First-principles data

Within vdW-DF, NbP2 (space group C2/m, No. 12) (-3% equibiaxial strain in (010)) is found to have a computed E_g of 0.00 eV.
Within HSE06+D3, Ca2PbI6 (space group P-31m, No. 162) is found to have a computed E_g of 4.11 eV.
Within DD-r²SCANH, Cs2RbAsF6 (space group Fm-3m) is found to have a computed E_g of 8.03 eV.
Ta2CrTe6 (space group C2/m) was studied in rVV10, where its computed E_g equals 0.00 eV.
CrCo2Ir2ZnGa2 (space group P4mm, No. 99) was studied in HISS, where its computed E_g equals 0.00 eV.
Within HSE06, ordered Ta0.5Nb0.5B2 (space group Pmmm, No. 47) is found to have a computed E_g of 0.00 eV.
C20H14N2O8 (space group P-1, No. 2) (under 4 GPa) was studied in DD-RSH-CAM, where its computed E_g equals 3.75 eV.
Within HSE12s+SOC, Sc6Bi2SbTe3 (space group C2/m, No. 12) (-4.5% equibiaxial strain in (001)) is found to have a computed E_g of 0.00 eV.
BaCaBiBr (space group R-3m, No. 166) (under uniaxial strain of -1.5% in the [1-100] direction) was studied in HSE06, where its computed E_g equals 2.42 eV.
Within r2SCAN, Ru4Cu2NiAl7 (space group C2/m) is found to have a computed E_g of 0.00 eV.
BaSrCaPbSe4 (space group P1, No. 1) was studied in HSE06, where its computed E_g equals 2.82 eV.
Within HSE06, FeCoPd4 (space group P2_1/m, No. 11) is found to have a computed E_g of 0.00 eV.
Within HSE06, Sr2Hg3ZnGa4 (space group P-4m2, No. 115) is found to have a computed E_g of 0.00 eV.
Within PBE0-1/3, Y2S2Se (space group Immm) is found to have a computed E_g of 3.98 eV.
Within HSE06, rutile MoO2 (+1.5% equibiaxial strain in (110)) is found to have a computed E_g of 0.00 eV.
TeP2O6F2 (space group P-3, No. 147) was studied in HSE12s, where its computed E_g equals 5.24 eV.
Within PBEsol, Y9Al3SO2 (space group P-3m1) is found to have a computed E_g of 0.00 eV.
Cd3SbBr3 (space group Pm) was studied in B3LYP, where its computed E_g equals 1.82 eV.
Within r2SCAN, Ba4Ta2O9 (space group P63/m) (at 4 GPa) is found to have a computed E_g of 4.64 eV.
Within PBEsol, MgZn2Se2Te (space group P3m1, No. 156) is found to have a computed E_g of 0.35 eV.
In the lab, Ca3SiO (Imma) shows a band gap of 0.87 eV (powder, diffuse reflectance). Ca3SiO (space group Imma, No. 74) was studied in HSE06, where its computed E_g equals 0.62 eV.
Within r²SCAN+rVV10, Pt3MoSe6Te2 (space group Pmm2, No. 25) (fixed W3MoSe6Te2 cell) is found to have a computed E_g of 0.00 eV.
Ba2CuNi3P8 (space group P-4m2, No. 115) (under uniaxial strain of -3.6% in the [110] direction) was studied in HSE06, where its computed E_g equals 0.00 eV.
Within N12, CuPbF6 (space group R-3, No. 148) is found to have a computed E_g of 0.00 eV.